Computed values

Q: What does MACE-MPA-0 (machine-learned potential) give for Pd4Ni (I4/mmm, No. 139) (+1% uniaxial deformation along [110])?
A: The average volume per atom is 14.6 Å³ per atom.

Q: What does r2SCAN give for PdPt3 (I4/mmm, No. 139)?
A: The average volume per atom is 15.2 Å³ per atom.

Q: What does r2SCAN give for Ag5Sn (R32, No. 155)?
A: The e-ph resistivity at 300 K (I ∥ ab) is 11.31 uOhm cm, the phonon-limited electrical resistivity ρc at 300 K is 9.903 uOhm cm, the λe-ph is 0.366 and the mean free path of electrons at 300 K is 13.06 nm.

Q: What does r2SCAN give for NaGaSSe (I212121)?
A: The calculated density is 3.458 g/cm³, the mean nearest-neighbour (NN) spacing is 2.441 angstrom, the lattice parameter along the a axis is 6.394 angstrom, the lattice parameter b is 6.545 angstrom, the lattice constant c is 9.353 angstrom and the average nearest-neighbor distance at the 4-coordinate Na site is 2.839 angstrom.

Task: estimate the r2SCAN result for rock-salt gallium telluride (Fm-3m, No. 225) (remark: without LO-TO splitting).
Answer: highest Γ-point phonon frequency 73 cm-1
Experiment gives GaTe (monoclinic, C2/m) a highest zone-centre phonon of 283.8 cm⁻¹ (angle-resolved polarized Raman).

Task: estimate the PBEsol result for La2AlSn (Amm2) (remark: without LO-TO splitting).
Answer: highest Γ-point phonon frequency 257 cm-1

Task: estimate the PET-OMAD-S (machine-learned potential) result for Be2SbN3 (Cmc2_1, No. 36) (remark: without LO-TO splitting).
Answer: highest Γ-point phonon frequency 756 cm-1

Q: What does HSE06 give for aluminum niobate (F-43m, No. 216) (using the AlVO4 cell parameters)?
A: The theoretical band gap Eg is 6.70 eV.

Task: estimate the r2SCAN result for Sr2Cr3As2O2 (I-4m2) (at 12 GPa).
Answer: magnetic moment 0.34 μ_B/atom

Task: estimate the PBE0 result for Sr2LaRuO6 (R-3) (remark: not the ground state).
Answer: average volume per atom 14.7 Å³ per atom

Q: What does PBEsol give for SrNbO2 (C2/m, No. 12) (using the SrVO2 cell parameters)?
A: The DOS near EF (about ±0.4 eV) is 0.483 states/eV per atom and the frequency of the highest optical mode at Γ in the computed cell is 483.4 cm-1.

Q: What does LDA give for YZrTe (P4/nmm, No. 129) (using the ScZrTe cell parameters)?
A: The DOS near EF (about ±0.2 eV) is 0.541 states/eV per atom.

Task: estimate the PET-OMat-S+D3(BJ) (machine-learned potential) result for Al8P3As4Sb (Pm, No. 6).
Answer: enthalpy of formation -0.40 eV per atom

Q: What does r²SCAN+SOC give for Pb3Si2 (R-3m) (on the lattice of Sn3Si2)?
A: The DOS near EF (about ±0.2 eV) is 0.122 states/eV per atom.

Task: estimate the rMS-RPBEl result for La2MgZnN (P4/mmm, No. 123) (at 4.5 gigapascals).
Answer: average volume per atom 21.5 Å³ per atom

Q: What does OFR2 give for SrTiSb (I4/mmm) (+0.5% biaxial strain in the (110) plane)?
A: The DOS near EF (about ±0.2 eV) is 1.008 states/eV per atom, the strain energy is 0.237 meV per atom and the average in-plane normal stress (+ tensile, − compressive) is 0.534 GPa.

Task: estimate the r2SCAN result for Sn6STe5 (P-3m1, No. 164) (under biaxial strain of -3% in the (10-10) plane).
Answer: strain energy 12.78 meV per atom and average in-plane normal stress (+ tensile, − compressive) -2.029 GPa

Q: What does HSE12 give for Y4InAl (P-6m2)?
A: The softest optical mode frequency at q = 0 (negative if unstable) is 72.49 cm-1.

Q: What does HSE06 give for B2 IrAl (Pm-3m) (+2.25% biaxial strain in the (110) plane)?
A: The average volume per atom is 13.7 Å³ per atom.

Task: estimate the HSE06 result for half-Heusler ErPtBi (under biaxial strain of -1% in the (001) plane).
Answer: DOS near EF (about ±0.2 eV) 0.019 states/eV per atom and maximum local spin moment 2.985 Bohr magnetons

Q: What does PBEsol give for hafnium lead carbide (P6_3/mmc, No. 194) (under biaxial strain of +0.75% in the (0001) plane) (remark: without LO-TO splitting)?
A: The highest Γ-point phonon frequency is 592 cm-1.

Task: estimate the OFR2 result for Ni7Hg (Fm-3m, No. 225).
Answer: enthalpy of formation 0.17 eV per atom

Q: What does rVV10 give for Ge3SeS5 (R3, No. 146)?
A: The theoretical band gap Eg is 0.28 eV.

Task: estimate the PBEsol result for ordered HgSe0.8Te0.2 (R3m, No. 160).
Answer: Voigt–Reuss–Hill shear modulus 13.87 GPa, aggregate Young's modulus Y (VRH) 38.02 GPa, C11 72.43 GPa, C12 39.54 GPa, C13 34.63 GPa and C33 78.41 GPa

Q: What does PET-OMAD-S (machine-learned potential) give for Au3Cu (I4/mmm, No. 139) (under biaxial strain of -2.4% in the (100) plane)?
A: The softest optical mode frequency at q = 0 (negative if unstable) is 86.62 cm-1.

Task: estimate the HSE06 result for SnSiGe2 (P3m1) (+3% biaxial strain in the (0001) plane).
Answer: DOS near EF (about ±0.2 eV) 0.026 states/eV per atom

Q: What does rSCAN give for AuSn2 (R-3m, No. 166) (under +2.25% shear between [11-20] and [0001])?
A: The DOS near EF (about ±0.2 eV) is 0.473 states/eV per atom and the Fermi-surface average of vF is 9.889 10⁵ m/s.

Q: What does HSE06 give for HfTiZnIn (P4mm, No. 99) (remark: without LO-TO splitting)?
A: The highest Γ-point phonon frequency is 218 cm-1.

Task: estimate the HSE06+D3(BJ) result for TaBTe (R-3m, No. 166).
Answer: DOS near EF (about ±0.2 eV) 0.162 states/eV per atom, Voigt–Reuss–Hill shear modulus 100.7 GPa, aggregate Young's modulus Y (VRH) 233.2 GPa, C11 329.7 GPa, C12 60.70 GPa and C13 32.98 GPa

Task: estimate the PBEsol result for rock-salt CsBr (Fm-3m).
Answer: theoretical Eg (direct) 4.319 eV
When CsBr (CsCl type, Pm-3m) is measured, the band gap is 7.3 eV (mostly low-temperature values).

Q: What does r2SCAN give for MgCdZn4Se2Te4 (C222, No. 21)?
A: The static dielectric constant κ is 10.0.

Q: What does HSE06 give for Zr2Co2Ag (Immm, No. 71) (under biaxial strain of -0.75% in the (001) plane) (remark: doubtful: it relaxed to a cell whose proportions differ from the given one's by over 8%)?
A: The DOS near EF (about ±0.2 eV) is 0.527 states/eV per atom, the electron spin polarization in an energy window around EF is -5.53 %, the maximum local spin moment is 1.702 Bohr magnetons, the strain energy is 1.030 meV per atom and the average in-plane normal stress (+ tensile, − compressive) is -1.280 GPa.